Calculated properties

PET-MAD-S 1.6 (machine-learned potential) predicts that wurtzite HgS (-2.4% axial strain in the [11-20] direction) (remark: without LO-TO splitting) has a maximum zone-center phonon frequency (no LO-TO splitting) of 284 1/cm. Experiment gives unstrained HgS (cinnabar, P3121) a highest zone-centre phonon of 347.6 cm⁻¹ (powder, Raman spectroscopy).

DFT (LDA) gives TaNbO5 [#6] (P = 12 GPa) a ρ_calc of 7.296 g/cc, an average nearest-neighbor distance of 1.884 Å, a min. Ta–1NN distance of 1.873 Å and a volumetric change of -14.00 %.

rigid-ion Morse (force field) gives SrAl2ZrO6 [P4/mmm] a bulk elastic modulus of 206 GPa.

PET-MAD-S 1.6 (machine-learned potential) gives GaAlAsSb [P3m1] a lowest zone-centre optic mode frequency (negative when imaginary) of 56.52 1/cm.

DFT-PBE predicts that HfZr5Ti4Si6 [#38] (biaxially strained by +1% in the (001) plane) has a volume of 17.7 A^3/atom.

PBE0 predicts that ZnCdTe2 [#115] (+3.6% biaxial strain in (001), no Poisson relaxation) has a calculated smallest valence-to-conduction band gap at the same k-point of 2.345 eV.

optB88-vdW gives IrPd3GeSi3 [#6] a volume of 15.7 A^3/atom.

rigid-ion Morse (force field) predicts that rutile GeO2 [P42/mnm] (-3.6% uniaxial strain along [001]) has a lowest zone-centre optic mode frequency (negative when imaginary) of 234.7 1/cm.

LAK gives orthorhombic PdSn (biaxially strained by +0.5% in the (010) plane) a calculated bandgap energy of 0.00 eV. As measured, unstrained PdSn (B31, Pnma) has a band gap of 0 eV (a metal, no gap).

PBEsol+D3 predicts that Ga4TeSe2S [P3m1] (remark: without LO-TO splitting) has a maximum zone-center phonon frequency (no LO-TO splitting) of 327 1/cm.

DFT-r2SCAN gives Cd2Bi [#191] (remark: without LO-TO splitting) a maximum zone-center phonon frequency (no LO-TO splitting) of 130 1/cm.

r2SCAN+rVV10 predicts that Ga3B3N5As [P3m1] (+0.75% biaxial strain in the (0001) plane) has a volume of 10.2 A^3/atom.

DFT-PBE predicts that Zr2Si3C5 [R3m] has a ρ_calc of 4.230 g/cc, an average nearest-neighbor distance of 1.970 Å, a lattice parameter a of 3.282 Å, a c of 41.24 Å and a Zr-site bond length averaged over the 4 nearest neighbours of 2.140 Å.

DFT (LDA) gives IrO2 [#136] (biaxially strained by -1.5% in the (001) plane) an electronic density of states near the Fermi level (within about 0.2 eV) of 0.428 states/eV per atom, an energy relative to the unstrained structure of 7.647 meV/atom and a mean in-plane stress (negative in compression) of -8.363 GPa.

DFT-PBEsol predicts that ZnCoF4 [#65] has a volume of 11.5 A^3/atom.

DFT-PBEsol predicts that Y2GaN3 [#156] has a calculated bandgap energy of 0.96 eV.

r2SCAN+rVV10 gives PbZnTe2 [#186] a hole effective mass (harmonic mean over directions) of 0.676 m₀.

DFT-PBE gives WMoN2 [#9] (biaxially strained by -2% in the (001) plane) an electronic density of states near the Fermi level (within about 0.4 eV) of 0.408 states/eV per atom, an energy relative to the unstrained structure of 16.55 meV/atom and a mean in-plane stress (negative in compression) of -13.57 GPa.

GW (G₀W₀@PBE) gives α-LiIO3 (biaxially strained by +2% in the (0001) plane) a calculated bandgap energy of 5.65 eV. As measured, unstrained LiIO3 (P63) has a band gap of 4.43 eV (experimental indirect gap at room temperature).

DFT-PBE gives KP2BiSe6 [P21] a formation enthalpy of -0.41 eV/atom.

DFT-PBE gives cubic BaTiO3 [#221] ([110], [001] shear strain component = +1.5%) a calculated bandgap energy of 1.79 eV. When unstrained BaTiO3 (Pm-3m) is measured, the band gap is 3.41 eV (thermal gap from high-temperature equilibrium conductivity (above 600 C), conductivity minimum vs PO2).

DFT-PBEsol predicts that TaNb2TiCo8 [P3m1] (remark: doubtful) has a volume of 12.1 A^3/atom.

DFT (LDA) gives a sheet of CsF a valence band maximum below the vacuum level of 5.41 eV.

revPBE gives L12 Ni3Au an electronic density of states near the Fermi level (within about 0.2 eV) of 1.700 states/eV per atom, a spin polarization near EF of -79.61 % and a largest atomic spin magnetic moment of 0.513 Bohr magnetons.